Calculations on monoclinic lithium perrhenate (C2/m, monoclinic) with DFT (r2SCAN) yield a mean atomic volume of 14 Å³ per atom. When LiReO4 (P-1) is measured, the volume is 14.47 Å³/atom (diffraction).
With DFT (r2SCAN), we obtain for Zr3Ti2Sb3Se (P63/mcm) a density of 7.37 g/cc, a cohesive energy of 4.89 eV atom⁻¹ and an electronic DOS g(EF) of 0.586 per eV per atom.
With r²SCAN+rVV10, we obtain for monoclinic K2Cu2ZrS4 (C2/m, monoclinic) a magnetization M of 0.0 μB/atom.
Calculations on CaMgHg (Pnma) with DFT (r2SCAN) yield a density of 5.67 g/cc, an E_compound − E_competing phases of -27 meV/atom, a cohesive energy of 1.87 eV atom⁻¹ and an electronic DOS g(EF) of 0.59 per eV per atom.
With DFT (r2SCAN), we obtain for KBF4 (P-421c) a density of 2.43 g/cc, an E_compound − E_competing phases of 19 meV/atom and a cohesive energy of 4.99 eV atom⁻¹. In experiments on KBF4 (orthorhombic, Pnma), the density is 2.505 g/cm³.
Calculations on YThS2 (R-3m) with DFT-PBEsol yield a room-temperature resistivity of 12 micro-ohm cm.
With r²SCAN+rVV10, we obtain for monoclinic Na2PtCl6 (P2_1/c, monoclinic) a density of 3.73 g/cc, an E_compound − E_competing phases of -69 meV/atom and a cohesive energy of 3.19 eV atom⁻¹.
Calculations on hexagonal Cs2Mo3O9(TeO3) (P6_3, hexagonal) with DFT (r2SCAN) yield a density of 4.94 g/cc, an E_compound − E_competing phases of -12 meV/atom and a cohesive energy of 5.07 eV atom⁻¹.
With r²SCAN, from the optical spectrum, we obtain for cubic AcPt2 (Fd-3m, cubic) a Drude plasma frequency of 2.85 eV.
Calculations on orthorhombic AgHgSI (Pna2_1, orthorhombic) with r²SCAN+rVV10 yield a hole effective mass in the heaviest direction of 6.04 m0, a splitting between the top two valence bands at the VBM of 0.05 eV, a minimum energy separation to the next conduction band for states near the CBM of 1.04 eV and a smallest separation ΔE_min to the next band for near-edge hole states of 0.00 eV.
Calculations on monoclinic thallium(I) oxalate (P2_1/c, monoclinic) with r²SCAN+rVV10 yield a density of 6.76 g/cc, an E_compound − E_competing phases of 39 meV/atom and a cohesive energy of 5.09 eV atom⁻¹.
Calculations on CaCu2As2 (I4/mmm) with DFT (r2SCAN) yield a magnetization M of 0.0 μB/atom.
Calculations on Sb2O3 (Ama2) with the Bethe-Salpeter equation (on r²SCAN's bands) yield a Bethe-Salpeter binding energy Eb of the first singlet exciton of 0.473 eV, an energy offset ΔE of the lowest optically bright exciton from the lowest singlet state of 0.000 meV and an exciton singlet–triplet splitting of 532.3 meV.
Calculations on rhombohedral Th2CP (R-3m, rhombohedral) with DFT (r2SCAN) yield a magnetization M of 0.0 μB/atom.
Calculations on tetragonal PrB2C2 (I4/mcm, tetragonal) with DFT (r2SCAN) yield a mean atomic volume of 11 Å³ per atom. In experiments on PrB2C2 (P4/mbm), the volume is 11.07 Å³/atom (diffraction).
With DFT (r2SCAN), we obtain for Rb6Cd8O11 (C2/c) a ΔHf of -1.2 eV atom⁻¹.